Calculated properties

AM05 run on chalcopyrite CuBSe2 finished: calculated largest energy gap near the Fermi level = 1.413 eV, calculated energy gap between occupied and unoccupied states = 1.413 eV
r²SCAN run on CaTi2O4-type magnesium aluminate, substitutional Ag impurity at the Al site, 1 in 12 finished: calculated largest energy gap near the Fermi level = 4.446 eV, calculated energy gap between occupied and unoccupied states = 0.342 eV
TASK run on chalcopyrite silver indium sulfide [I-42d, no. 122], substitutional Lu impurity at the Ag site, 12.5% Lu finished: calculated largest energy gap near the Fermi level = 1.353 eV, calculated energy gap between occupied and unoccupied states = 0.000 eV [experiment: undoped AgInS2 (chalcopyrite, I-42d): band gap = 1.9 eV]
HSE06+D3(BJ) run on Sc2I3 [C2/m, no. 12], neutral vacant Sc site (4-fold site), 30-atom cell finished: calculated largest energy gap near the Fermi level = 0.584 eV, calculated energy gap between occupied and unoccupied states = 0.584 eV, total magnetic moment per cell = 3 Bohr magnetons, largest single-site spin moment (m_max) = 0.343 Bohr magnetons
GFN1-xTB (tight binding) run on ordered MoS0.5Se1.5 [P3m1, no. 156], neutral vacant Se site (site 3 of 3), 24-atom cell (remark: doubtful: it relaxed to a cell whose proportions differ from the given one's by over 8%) finished: calculated largest energy gap near the Fermi level = 0.311 eV, calculated energy gap between occupied and unoccupied states = 0.311 eV
MS1 run on Cu2CdSnS2Se2 [C2], Ga substituting for Sn, 1 in 4 (remark: doubtful) finished: calculated largest energy gap near the Fermi level = 0.231 eV
LDA run on wurtzite cadmium telluride, substitutional Zr impurity at the Cd site, 1 in 18 (remark: doubtful: the moment doesn't fit the electron count, so bands are partly filled on this k-mesh) finished: calculated largest energy gap near the Fermi level = 0.611 eV, calculated energy gap between occupied and unoccupied states = 0.000 eV [experiment: CdTe (P63mc): band gap = 1.47 eV (film, UV-Vis absorption)]
HSE06 run on MgCdSe2 [P3m1], P substituting for Se (site 5 of 6), 1 in 24 finished: calculated largest energy gap near the Fermi level = 1.049 eV, calculated energy gap between occupied and unoccupied states = 0.787 eV, total magnetic moment per cell = 1 Bohr magnetons, largest single-site spin moment (m_max) = 0.464 Bohr magnetons
HSE06 run on KMgTlSiTe4 [I222, no. 23], substitutional Ga impurity at the Mg site, 1 in 4 finished: calculated largest energy gap near the Fermi level = 1.609 eV, calculated energy gap between occupied and unoccupied states = 0.000 eV
B1WC run on Ga4Al3N5P2 [Cm], neutral Ga vacancy (site 2 of 4), 28-atom cell (remark: doubtful: the moment doesn't fit the electron count, so bands are partly filled on this k-mesh) finished: calculated largest energy gap near the Fermi level = 0.334 eV, calculated energy gap between occupied and unoccupied states = 0.000 eV, total magnetic moment per cell = 2 Bohr magnetons, largest single-site spin moment (m_max) = 0.509 Bohr magnetons
HSE06 run on barium zirconate [I4/mcm, no. 140] finished: calculated largest energy gap near the Fermi level = 4.813 eV, calculated energy gap between occupied and unoccupied states = 4.813 eV [experiment: BaZrO3 (perovskite, Pm-3m): band gap = 5.0 eV (powder, optical spectroscopy)]
PBEsol run on Ti2Pt2GeSi [R3m, no. 160] finished: calculated largest energy gap near the Fermi level = 0.880 eV, calculated energy gap between occupied and unoccupied states = 0.880 eV